DFT results

| Formula | Symmetry | System | Functional | Remark | Result | lab value |
|---|---|---|---|---|---|---|
| KHCl2 | I4/mcm | - | LDA | - | modulus of rigidity (Hill average) 11.72 GPa; modulus of elasticity (Hill average) 30.22 GPa; ν<sub>VRH</sub> 0.289; polycrystalline longitudinal sound velocity 4.245 km s⁻¹; S-wave velocity of the polycrystalline material 2.311 km s⁻¹ | - |
| Gd2Cu2In | P4/mbm | - | PBEsol | - | volume 20.8 Å³/atom | - |
| CoNiCu<sub>2</sub> | P-6m2 | - | EAM (force field) | - | modulus of rigidity (Hill average) 63.26 GPa; modulus of elasticity (Hill average) 163.8 GPa; elastic stiffness c11 241.5 GPa; elastic stiffness c12 111.8 GPa; elastic stiffness c13 60.60 GPa; elastic stiffness c33 252.7 GPa | - |
| Ba2Au4Zn3Ga | P-4m2 | +1.5% biaxial strain in the (001) plane | LDA | - | DOS near E<sub>F</sub> (about ±0.2 eV) 0.399 states/eV per atom | - |
| TiCoIrCu | P4<sub>2</sub>22 | cell parameters taken from TiCoIrAl | r2SCAN | doubtful | DOS near E<sub>F</sub> (about ±0.4 eV) 0.697 states/eV per atom; near-E<sub>F</sub> spin polarization -40.21 %; largest atomic spin magnetic moment 1.705 μB | - |
| Si<sub>2</sub>CGe | Pmc2<sub>1</sub> | (100) in-plane biaxial strain of -1% | PBEsol | - | volume 14.7 Å³/atom | - |
| Na<sub>2</sub>HgSiSe<sub>3</sub>Te | Cm | - | PET-MAD-S 1.6 (machine-learned potential) | - | volume 28.0 Å³/atom | - |
| SnNS3 | R-3 | -1.2% uniaxial strain along [11-20] | HSE06 | - | DOS near E<sub>F</sub> (about ±0.2 eV) 0.160 states/eV per atom | - |
| WMo2Se4Te2 | P3m1 | +1.2% uniaxial strain along [11-20] | HSE06+D3 | - | volume 22.4 Å³/atom | - |
| TeBiCl | P3m1 | - | rev-vdW-DF2 | - | elastic stiffness c33 25.25 GPa; elastic stiffness c44 11.41 GPa; ν<sub>VRH</sub> 0.262 | - |
| CrS | P63/mmc | - | r2SCAN | not the ground state; doubtful | volume 16.7 Å³/atom | volume 14.81 Å³/atom (diffraction) |
| HfZrPt<sub>12</sub>In<sub>2</sub> | I4/mmm | (110) in-plane biaxial strain of +3% | PBEsol | - | theoretical bandgap energy 0.00 eV | - |
| CaRuAs | P4/nmm | - | HSE06+D3(BJ) | - | DOS near E<sub>F</sub> (about ±0.2 eV) 0.532 states/eV per atom; modulus of rigidity (Hill average) 56.45 GPa; modulus of elasticity (Hill average) 143.3 GPa; elastic stiffness c11 215.3 GPa; elastic stiffness c12 66.81 GPa; elastic stiffness c13 68.40 GPa | - |
| K<sub>2</sub>NbBr<sub>2</sub>I<sub>4</sub> | I4/mmm | - | r2SCAN | - | ΔH<sub>f</sub> -1.32 eV atom⁻¹ | - |
| PbSb<sub>2</sub>S<sub>4</sub> | R-3m | - | HSE06 | - | electron effective mass m* 0.23 m0 | - |
| Ca<sub>2</sub>CdH<sub>6</sub> | I4/mmm | - | WC | without LO-TO splitting | ω<sub>max</sub>(Γ) 1377 cm^-1 | - |
| K<sub>2</sub>HgSiSe<sub>4</sub> | I-42m | cell parameters taken from K<sub>2</sub>HgGeSe<sub>4</sub> | TPSS | - | reciprocal of the direction-averaged inverse hole effective mass 1.179 m0 | - |
| MgZr3C | Pm-3m | - | MS1 | - | DOS near E<sub>F</sub> (about ±0.2 eV) 0.495 states/eV per atom | - |
| HfZr<sub>2</sub>TaTe<sub>8</sub> | C2/m | - | rev-vdW-DF2 | - | ΔH<sub>f</sub> -0.72 eV atom⁻¹ | - |
| Ga<sub>2</sub>InP<sub>3</sub> | P3m1 | - | PBEsol | - | reciprocal of the direction-averaged inverse hole effective mass 0.239 m0 | - |
| Mg<sub>2</sub>Cd<sub>3</sub>S<sub>4</sub>Se | Imm2 | - | PET-OMAD-S (machine-learned potential) | - | min. optical phonon freq. at Γ (imag. as negative) 37.41 cm^-1 | - |
| Ta<sub>2</sub>VMn<sub>3</sub> | P6<sub>3</sub>/mmc | - | PBEsol | - | ΔH<sub>f</sub> -0.25 eV atom⁻¹ | - |
| Zn2PAs3 | Cmc21 | - | PET-OMAD-S (machine-learned potential) | - | min. optical phonon freq. at Γ (imag. as negative) 44.50 cm^-1 | - |
| Nb<sub>9</sub>AsO<sub>25</sub> | P4/n | -1.5% uniaxial deformation along [110] | PBEsol | - | reciprocal of the direction-averaged inverse hole effective mass 4.091 m0; strain energy per atom 2.026 meV/atom; σ<sub>uniaxial</sub> (tensile > 0) -3.157 GPa | - |